DFT results

| Compound | Symmetry | Method | Result | lab value |
|---|---|---|---|---|
| KBr2 | C2/m | HSE06 | theoretical minimum direct band gap 3.28 eV | - |
| monoclinic Co<sub>3</sub>ScO<sub>6</sub> | C2/m | r2SCAN | theoretical minimum direct band gap 1.82 eV | - |
| hexagonal ICl | P6<sub>3</sub>/m | r2SCAN+D4 | theoretical minimum direct band gap 1.89 eV | - |
| monoclinic K<sub>2</sub>TlAsS<sub>3</sub> | Cm | HSE06 | theoretical minimum direct band gap 3.13 eV | - |
| hexagonal KSbTe<sub>2</sub> | P6<sub>3</sub>/mmc | HSE06 | theoretical minimum direct band gap 1.49 eV | - |
| orthorhombic GaAlN<sub>2</sub> | Pmn2<sub>1</sub> | HSE06 | theoretical minimum direct band gap 4.10 eV; density 4.76 g/cm3; decomposition energy (negative if stable) 19 meV per atom | - |
| orthorhombic LiBO<sub>2</sub> | Pna2<sub>1</sub> | PBEsol | theoretical minimum direct band gap 8.23 eV | LiBO2 (P21/c): optical gap = 7.56 eV (vacuum-UV transmission cutoff) |
| TlCN | R3m | HSE06 | theoretical minimum direct band gap 5.04 eV | - |
| SrZnSn2O6 | R3 | HSE06 | theoretical minimum direct band gap 4.34 eV; density 5.47 g/cm3; decomposition energy (negative if stable) 31 meV per atom | - |
| orthorhombic K<sub>2</sub>InBr<sub>3</sub> | Cmcm | HSE06 | theoretical minimum direct band gap 2.15 eV | - |
| hexagonal KAs<sub>4</sub>O<sub>6</sub>I | P6/mmm | HSE06 | theoretical minimum direct band gap 4.09 eV | - |
| orthorhombic BiTaO<sub>2</sub>F<sub>4</sub> | Pnma | r2SCAN | theoretical minimum direct band gap 3.51 eV | - |
| trigonal BeAuScSe<sub>3</sub> | P-3m1 | HSE06 | theoretical minimum direct band gap 1.88 eV | - |
| KZn4AsTe3 | #186 | r2SCAN | theoretical minimum direct band gap 1.23 eV; theoretical fundamental gap including spin–orbit effects 1.01 eV | - |
| orthorhombic Ca<sub>2</sub>C | Pnma | HSE06 | theoretical minimum direct band gap 1.61 eV | - |
| trigonal PbThI<sub>6</sub> | P312 | HSE06 | theoretical minimum direct band gap 4.02 eV | - |
| demicheleite-(Cl) (BiSCl) | Pnma | HSE06 | theoretical minimum direct band gap 2.53 eV | band gap = 1.89 eV (experimental value quoted from Springer Materials) |
| trigonal CdSnTeO<sub>6</sub> | P312 | HSE06 | theoretical minimum direct band gap 3.77 eV; density 6.48 g/cm3; decomposition energy (negative if stable) 22 meV per atom | - |
| orthorhombic SnBrCl | Pnma | HSE06 | theoretical minimum direct band gap 3.72 eV | - |
| monoclinic MoO<sub>3</sub>·2H<sub>2</sub>O | P2<sub>1</sub> | HSE06 | theoretical minimum direct band gap 4.50 eV | - |
| trigonal BaPb<sub>2</sub>F<sub>6</sub> | P-3m1 | HSE06 | theoretical minimum direct band gap 6.14 eV | - |
| monoclinic Rb<sub>2</sub>(NO<sub>2</sub>)Cl | Cm | HSE06+D3 | theoretical minimum direct band gap 4.71 eV; density 2.74 g/cm3; decomposition energy (negative if stable) 11 meV per atom | - |
| rhombohedral Tl<sub>4</sub>SrV<sub>2</sub>O<sub>8</sub> | R-3m | r2SCAN+rVV10 | theoretical minimum direct band gap 3.00 eV | - |
| rhombohedral LiAsTe<sub>2</sub> | R-3m | HSE06+D3 | theoretical minimum direct band gap 1.67 eV; density 5.98 g/cm3; decomposition energy (negative if stable) 45 meV per atom | - |